Calculations on ordered SrPdSb0.25As0.75 in Imm2, no. 44 with HSE06 yield a volume of 24.7 Å³/atom. With r2SCAN+rVV10, we obtain for LaNiCuGa in R3m, no. 160 ([1-100] axis strained uniaxially by -1.5%) a volume of 18.5 Å³/atom. Calculations on MoN in P63/mmc (at 3 GPa) with PET-OMat-S (machine-learned potential) yield a volume of 10.0 Å³/atom. In experiments on MoN (P63mc) at ambient pressure, the volume is 10.01 Å³/atom (diffraction). Calculations on Mo2CuRh in Pmm2, no. 25 with AM05 yield a volume of 13.8 Å³/atom.